First-principles data

According to rVV10, MgAg2In (Fm-3m) has a DOS near EF (about ±0.2 eV) of 0.216 states/eV per atom and a Fermi velocity averaged over the Fermi surface of 13.97 10⁵ m/s.
According to TPSS, In7Sn (P-6m2) (remark: doubtful) has a DOS near EF (about ±0.2 eV) of 0.512 states/eV per atom.
According to r²SCAN, VMn2Sn (Fm-3m) (remark: doubtful) has a DOS near EF (about ±0.2 eV) of 0.455 states/eV per atom, a Fermi velocity averaged over the Fermi surface of 3.040 10⁵ m/s, a DOS spin polarization near EF of 4.86 % and a largest local magnetic moment (spin contribution) of 3.316 μ_B.
Experimentally, LaCo5 (P6/mmm) has an ordered moment of 1.76 μB (for Co, 293 K, time-of-flight neutron powder diffraction). At the PBEsol level, CaCu5-type LaCo5 (P6/mmm) shows a DOS near EF (about ±0.2 eV) of 1.669 states/eV per atom, a DOS spin polarization near EF of -80.34 % and a largest local magnetic moment (spin contribution) of 1.542 μ_B.
According to vdW-DF-cx, Pd2Pt2GeSi3 (Pm) (constrained to the Pd2Ni2GeSi3 lattice) has a DOS near EF (about ±0.2 eV) of 0.265 states/eV per atom.
At the PBEsol level, InGa2Sb2As (P3m1) (under biaxial strain of +1% in the (11-20) plane) shows a DOS near EF (about ±0.2 eV) of 0.089 states/eV per atom, a strain-induced change in total energy of 1.621 meV atom⁻¹ and a mean in-plane stress σ∥ (positive = tensile) of 0.941 GPa.
At the PBEsol level, MoIrGe2 (P21) shows a DOS near EF (about ±0.2 eV) of 0.656 states/eV per atom.
At the LDA level, HfMoN2 (P4/mmm) (constrained to the HfZrN2 lattice) shows a DOS near EF (about ±0.2 eV) of 0.707 states/eV per atom and a Fermi velocity averaged over the Fermi surface of 4.651 10⁵ m/s.
According to WC, zirconium(III) nitride (P63/mmc) (under biaxial strain of -0.5% in the (11-20) plane) has a DOS near EF (about ±0.2 eV) of 0.270 states/eV per atom.
At the LAK level, titanium monosilicide (Cmmm) (+3% biaxial strain in (001), no Poisson relaxation) shows a DOS near EF (about ±0.2 eV) of 0.557 states/eV per atom, a strain-induced change in total energy of 23.11 meV atom⁻¹ and a mean in-plane stress σ∥ (positive = tensile) of 8.020 GPa.
Experimentally, Ag (Fm-3m) has a plasma energy of 9.17 eV (Drude fit to measured dielectric function), a plasma energy of 9.1 eV (300 K, infrared Drude fit) and a plasma energy of 9 eV. At the PBE level, hcp Ag (P63/mmc) shows a DOS near EF (about ±0.2 eV) of 0.277 states/eV per atom, a Fermi velocity averaged over the Fermi surface of 13.43 10⁵ m/s, a direction-averaged Drude plasma frequency of 8.985 eV, an in-plane Drude plasma frequency of 9.017 eV, a c-axis Drude plasma frequency of 8.921 eV and an orientationally averaged ρλ figure of merit of 8.743 10⁻¹⁶ Ω m².
According to PBEsol, Fe2PtPdNi4 (Amm2) has a DOS near EF (about ±0.2 eV) of 0.831 states/eV per atom, a DOS spin polarization near EF of -61.65 % and a largest local magnetic moment (spin contribution) of 2.960 μ_B.
According to r²SCAN, ZnAu2PbSn2 (R3m) (constrained to the MgAu2PbSn2 lattice) has a DOS near EF (about ±0.2 eV) of 0.384 states/eV per atom.
According to BLYP, TiNiAl2 (P3m1) (remark: doubtful) has a DOS near EF (about ±0.2 eV) of 0.494 states/eV per atom.
According to LDA, Rh3Co7 (P3m1) (under biaxial strain of +1% in the (0001) plane) has a DOS near EF (about ±0.2 eV) of 1.158 states/eV per atom, a DOS spin polarization near EF of -14.39 % and a largest local magnetic moment (spin contribution) of 1.697 μ_B.
According to LDA, HfWN2 (P-6m2) has a DOS near EF (about ±0.2 eV) of 0.410 states/eV per atom and a Fermi velocity averaged over the Fermi surface of 6.075 10⁵ m/s.
At the PBE level, Sr2Hg4TlIn (R-3m) (-2.4% uniaxial strain along [0001]) shows a DOS near EF (about ±0.2 eV) of 0.521 states/eV per atom, a strain-induced change in total energy of 1.504 meV atom⁻¹ and a longitudinal stress in uniaxial tension (+) or compression (−) of -0.829 GPa.
At the PW91 level, MoGaAs (I4mm) shows a DOS near EF (about ±0.2 eV) of 0.217 states/eV per atom and a Fermi velocity averaged over the Fermi surface of 3.576 10⁵ m/s.
According to LDA (VWN), PtNiSi (F-43m) has a DOS near EF (about ±0.2 eV) of 0.595 states/eV per atom and a Fermi velocity averaged over the Fermi surface of 6.772 10⁵ m/s.
According to PBEsol, YSc (P-6m2) (+1.2% biaxial strain in the (0001) plane) has a DOS near EF (about ±0.2 eV) of 1.932 states/eV per atom, a strain-induced change in total energy of 2.193 meV atom⁻¹ and a mean in-plane stress σ∥ (positive = tensile) of 1.219 GPa.
According to MS2, GaAlCO (P3m1) (under 5 GPa pressure) (remark: doubtful: the average over energy may be far from the value at the Fermi level itself, and can even change the other way) has a DOS near EF (about ±0.2 eV) of 0.096 states/eV per atom.
At the optB86b-vdW level, B2 TiRu shows a DOS near EF (about ±0.2 eV) of 0.262 states/eV per atom and a Fermi velocity averaged over the Fermi surface of 7.174 10⁵ m/s.
According to revPBE, Ni3Ag3Bi2 (Pm) has a DOS near EF (about ±0.2 eV) of 0.553 states/eV per atom.
According to r²SCAN, iridium(IV) oxide (P42/mnm) (-2% axial strain in the [110] direction) has a DOS near EF (about ±0.2 eV) of 0.466 states/eV per atom, a strain-induced change in total energy of 6.736 meV atom⁻¹ and a longitudinal stress in uniaxial tension (+) or compression (−) of -10.29 GPa.
According to r²SCAN, HoAgTe2 (I41/amd) (remark: doubtful) has a DOS near EF (about ±0.2 eV) of 0.462 states/eV per atom and a DOS spin polarization near EF of -75.92 %.
According to PBEsol, La2Au4GaSb (R-3m) (under biaxial strain of -1.2% in the (10-10) plane) (remark: doubtful) has a DOS near EF (about ±0.2 eV) of 0.414 states/eV per atom.
According to RPBE, Zr2TaMoC4 (C2/m) (+1.5% biaxial strain in the (100) plane) has a DOS near EF (about ±0.2 eV) of 0.376 states/eV per atom.
In the lab, Ta (Im-3m) shows a C11 of 260.9 GPa (single crystal, 298 K) and a C12 of 161 GPa (single crystal, 300 K). At the LDA level, bcc elemental tantalum (remark: doubtful) shows a DOS near EF (about ±0.2 eV) of 1.285 states/eV per atom, an elastic stiffness constant C11 of 297.0 GPa and an elastic stiffness constant C12 of 177.2 GPa.
At the PBE level, CoRuAl2 (P4/mmm) (+3% axial strain in the [001] direction) shows a DOS near EF (about ±0.2 eV) of 0.545 states/eV per atom, a Fermi velocity averaged over the Fermi surface of 4.015 10⁵ m/s, a strain-induced change in total energy of 7.998 meV atom⁻¹ and a longitudinal stress in uniaxial tension (+) or compression (−) of 6.478 GPa.
At the PBEsol level, LaCu2In (Fm-3m) shows a DOS near EF (about ±0.2 eV) of 0.393 states/eV per atom and a Fermi velocity averaged over the Fermi surface of 5.408 10⁵ m/s.
At the LAK level, CeCdCuO4 (I4mm) shows a DOS near EF (about ±0.2 eV) of 0.107 states/eV per atom.
At the PBE+rVV10L level, Co3Pd3In2Bi2 (Pmm2) shows a DOS near EF (about ±0.2 eV) of 0.726 states/eV per atom, a DOS spin polarization near EF of -24.63 % and a largest local magnetic moment (spin contribution) of 1.319 μ_B.